crystal; space group; case; functional; remark; result; experimental value
RbAlIn2I6; R3, #146; -; DFT (PBEsol); -; "lattice parameter a 8.334 angstrom; lattice parameter c 21.24 angstrom; density 4.303 g/cm3; mean nearest-neighbor separation 2.961 angstrom"; -
mercury(II) cyanamide; P2_1/c, #14; (010) plane strained biaxially by -3%; r²SCAN+rVV10; -; "lattice parameter a 5.322 angstrom; lattice parameter b 7.167 angstrom; lattice parameter c 6.522 angstrom; density 6.900 g/cm3; mean nearest-neighbor separation 1.438 angstrom; distance from carbon to the closest atom in its first coordination shell 1.189 angstrom"; HgCN2 (P21/c): a = 5.552 Å (diffraction by Liu et al., on the paper's own axes)
ordered ZrW0.5Mo1.5; R-3m, #166; -; r2SCAN meta-GGA; -; "lattice parameter a 5.363 angstrom; lattice parameter c 13.22 angstrom; density 9.894 g/cm3; mean nearest-neighbor separation 2.838 angstrom"; -
AlB2-type HfB2; P6/mmm; -; r2SCAN meta-GGA; -; "lattice parameter a 3.137 angstrom; lattice parameter c 3.479 angstrom; density 11.21 g/cm3; mean nearest-neighbor separation 2.044 angstrom; average distance between Hf and its 12 nearest neighbours 2.511 angstrom"; a = 3.14, c = 3.47 Å (C32), density = 11.01 g/cm³
chalcopyrite CuBS2; -; -; r2SCAN meta-GGA; -; "lattice parameter a 4.987 angstrom; lattice parameter c 9.043 angstrom; density 4.089 g/cm3; mean nearest-neighbor separation 2.027 angstrom; average distance between Cu and its 4 nearest neighbours 2.262 angstrom"; a = 5.044, c = 8.947 Å (powder X-ray diffraction)
VMoSi2C4; P3m1, #156; P = 4 GPa; r2SCAN meta-GGA; -; "lattice parameter a 3.088 angstrom; lattice parameter c 10.73 angstrom; density 4.703 g/cm3; mean nearest-neighbor separation 1.904 angstrom; mean bond length between the V site and its 4 nearest neighbours 1.935 angstrom"; -
Cd2Mg2STe2Se; Amm2, #38; -; r2SCAN meta-GGA; -; "lattice parameter a 4.398 angstrom; lattice parameter b 8.830 angstrom; lattice parameter c 12.30 angstrom; density 4.449 g/cm3; mean nearest-neighbor separation 2.613 angstrom"; -
HfZrSn2S8; I-4m2, #119; -; r2SCAN meta-GGA; -; "lattice parameter a 8.393 angstrom; lattice parameter c 8.078 angstrom; density 4.457 g/cm3; mean nearest-neighbor separation 2.431 angstrom"; -
Y4Hf3ZrSb4; C2/m, #12; -; r2SCAN meta-GGA; -; "lattice parameter a 6.032 angstrom; lattice parameter b 16.57 angstrom; lattice parameter c 6.032 angstrom; density 8.097 g/cm3; mean nearest-neighbor separation 3.054 angstrom; conventional unit-cell parameter β 90.32 °"; -
AgH4MoNO4; I-4, #82; -; HSE06+D3; doubtful: two programs disagree under rVV10; lattice parameter a 7.083 angstrom; -
NbMoSe3Te; P3m1; -; r²SCAN+D3(BJ); -; "lattice parameter a 3.441 angstrom; lattice parameter c 13.11 angstrom; density 6.839 g/cm3; mean nearest-neighbor separation 2.595 angstrom; distance from molybdenum to the closest atom in its first coordination shell 2.540 angstrom; longest Mo bond length in the first coordination shell 2.713 angstrom"; -
perite PbBiO2Cl; -; -; r2SCAN meta-GGA; -; "lattice parameter a 5.649 angstrom; lattice parameter b 12.50 angstrom; lattice parameter c 5.592 angstrom; density 8.136 g/cm3; mean nearest-neighbor separation 2.481 angstrom"; a = 5.627, b = 12.425, c = 5.575 Å (diffraction, on the paper's own axes), density = 8.24 g/cm³ (perite, X-ray cell)
HfZrNb2Ge2; I4mm, #107; -; r2SCAN meta-GGA; -; "lattice parameter a 3.855 angstrom; lattice parameter c 14.88 angstrom; density 9.026 g/cm3; mean nearest-neighbor separation 2.766 angstrom"; -
CaCo2SiSb; I4mm, #107; (001) plane strained biaxially by -1.2%; r2SCAN meta-GGA; -; "lattice parameter a 3.927 angstrom; lattice parameter c 10.92 angstrom; density 6.071 g/cm3; mean nearest-neighbor separation 2.449 angstrom; distance from antimony to the closest atom in its first coordination shell 2.480 angstrom; longest Sb bond length in the first coordination shell 2.480 angstrom"; -
molybdenum monocarbide; Cmcm, #63; P = 12 GPa; r2SCAN meta-GGA; -; "lattice parameter a 2.994 angstrom; lattice parameter b 9.477 angstrom; lattice parameter c 2.966 angstrom; density 8.521 g/cm3; mean nearest-neighbor separation 2.112 angstrom; distance from molybdenum to the closest atom in its first coordination shell 2.112 angstrom"; MoC (hexagonal) at ambient pressure: density = 9.06 g/cm³
zinc-blende Si0.5Ge0.5; F-43m, #216; P = 1.5 GPa; r2SCAN meta-GGA; -; "lattice parameter a 5.512 angstrom; density 3.994 g/cm3; mean nearest-neighbor separation 2.387 angstrom; distance from germanium to the closest atom in its first coordination shell 2.387 angstrom; longest Ge bond length in the first coordination shell 2.387 angstrom; relative volume change -1.684 %"; -